DFT results

According to LDA, a nanosheet of BN (P-6m2, No. 187) (5L) has a theoretical smallest direct gap of 4.286 eV. Measurements on BN (hexagonal (h-BN), P63/mmc) find a smallest direct gap of 6.4 eV (film, 300 K, photocurrent spectroscopy).
At the optB88-vdW level, MgSiN2 (R3m) shows a theoretical smallest direct gap of 1.528 eV. Experimentally, MgSiN2 (Pna21) has a smallest direct gap of 6.35 eV (film, optical transmittance).